W2Ni3B (P63/mmc)
functional: r²SCAN
remark: the magnetic order is undecided
maximum atomic magnetic moment μ_max: 0.41 Bohr magnetons
μ0M: 0.26 T
abs(P(EF)): 11 %
ferromagnetic stabilization energy relative to the lowest competing magnetic order: 3 meV per magnetic atom

orthorhombic Sc₂Te₃ (Fddd), (012) slab
functional: r2SCAN+rVV10
specific surface energy: 0.6 J/m^2

Ag2ZnPtS4 (P1)
functional: r2SCAN+rVV10
mean atomic volume: 19 Å³/atom

CrB-type CoY
functional: r²SCAN
density ρ: 5.87 g/cm³
energy relative to competing phases: 17 meV atom⁻¹
cohesive energy per atom: 4.52 eV per atom
electronic DOS g(EF): 0.26 per eV per atom

orthorhombic CaGeO₃ perovskite, element: O, temperature: 1200, vacancies: 2
functional: PET-MAD, by classical dynamics
base-10 logarithm of the oxygen tracer diffusivity D* (or its upper bound) at 1200 K and 2% vacancies on the O sublattice, by MD using a universal MLIP: -6.33 cm²/s
log10 partial ionic conductivity of oxygen at 1200 K with 2% of O sites unoccupied (MD with a universal ML force field, value or upper bound): -0.76 S/cm
Ea for O diffusion (2% O-site vacancies, uMLIP-MD): 0.49 eV

trigonal Ni₃O₅Ti (P3)
functional: r2SCAN+U
formation energy per atom: -1.9 eV per atom

monoclinic O₂W (P2₁/c)
functional: r²SCAN
mean atomic volume: 11 Å³/atom
lab value: volume = 11.09 Å³/atom (diffraction)

monoclinic CoInSn₂ (C2/m)
functional: PET-OMat, harmonic, on a structure that the potential relaxed and DFT didn't
lowest Γ-point optical phonon frequency from a machine-learned potential (negative if imaginary): 52 cm^-1
highest Γ-point phonon frequency without LO-TO splitting (machine-learning potential): 198 cm^-1
MLIP-predicted frequency of the softest cell-doubling mode (negative for an unstable mode): 34 cm^-1
wavenumber of the largest imaginary mode from a machine-learned force field (written as negative, 0 if absent): 0 cm^-1
maximum phonon frequency (machine-learning potential): 207 cm^-1
average phonon frequency from a machine-learning interatomic potential: 121 cm^-1

cubic CuNaO₂ (Fd-3m)
functional: HSE06
computed E_gap: 1.8 eV

TcMn2Os (P4/mmm)
functional: r²SCAN
shear modulus G: 91 GPa
E: 239 GPa

tetragonal AgCu₂Ni₂Pd₃ (P-4m2), double counting: fixed, bands: r2scan, kelvin: 600
functional: r2SCAN+DMFT at 600 K with a fixed double counting
percentage of magnetic-ion-derived states at the poorer edge of the DMFT gap Eg, reported as 0 if Eg is zero or set by a wide band: 0.00 %

trigonal MoN (P3m1), (01-11) slab
functional: r²SCAN
specific surface energy: 2.2 J/m^2

Mg13Cd2Zn3Ni3O21 (Cm)
functional: LDA+U, by the generalised Bloch theorem
GBT spin-spiral energy gain ΔE vs. the lowest collinear state: 1.1 meV per magnetic atom
real-space period of the spiral magnetic order using the generalised Bloch theorem: 12 Å

orthorhombic Al₂Ca₃Co₅Si₅ (Pmm2)
functional: r²SCAN
density ρ: 4.37 g/cm³
energy relative to competing phases: 102 meV atom⁻¹
cohesive energy per atom: 4.48 eV per atom
electronic DOS g(EF): 0.44 per eV per atom

orthorhombic N₅NbWZr (Pmmn)
functional: r²SCAN
mean atomic volume: 13 Å³/atom

MgCrC2O6 (C2/m)
functional: r2SCAN+U+rVV10
formation energy per atom: -2.0 eV per atom

orthorhombic As₂Cs₂Pt (Cmcm)
functional: r²SCAN
computed E_gap: 1.0 eV

trigonal Cu₄ErGe₄Y₃ (P3m1), no spin
functional: r2SCAN+rVV10
density ρ: 7.29 g/cm³
electronic DOS g(EF): 0.183 per eV per atom

rhombohedral MgMn₂Ti₄ (R-3m), (01-15) slab
functional: r²SCAN
specific surface energy: 1.7 J/m^2

monoclinic Ni₂O₅Sc₂ (P2₁/c)
functional: r2SCAN+U
formation energy per atom: -2.7 eV per atom

trigonal Ga₂S₄Zn (P-3m1)
functional: r²SCAN
density ρ: 4.02 g/cm³
energy relative to competing phases: 235 meV atom⁻¹
cohesive energy per atom: 3.37 eV per atom
lab value: Ga2S4Zn (phase not stated): density = 3.75 g/cm³ (direct experimental density, not x-ray)

orthorhombic Cu₂O₄Ta (Ccc2)
functional: the learned potential PET-MAD, at its own relaxed structure and not DFT's
MLIP-relaxed volume: 11.39 Å³/atom
formation energy ΔEf with structures relaxed and evaluated by a machine-learned interatomic potential: -1.731 eV per atom
formation energy with respect to competing phases, with relaxations and energies from the same ML interatomic potential: 127 meV atom⁻¹

rhombohedral CuPt₄Sb₃ (R-3m)
functional: r2SCAN+rVV10
magnetic moment per atom: 0.0 Bohr magnetons per atom

orthorhombic CCr₃Sn (Cmcm)
functional: r²SCAN
mean atomic volume: 14 Å³/atom